When BaHfN2 (P4/nmm) is calculated with DD-r2SCANH with spin-orbit coupling, the computed energy band gap is 2.6 eV. Measurements on BaHfN2 (P4/nmm) find a band gap of 2.17 eV (polycrystal, optical absorption edge).
When N2 O1 Zr2 (C2/m) is calculated with HSE06, the computed energy band gap is 2.9 eV.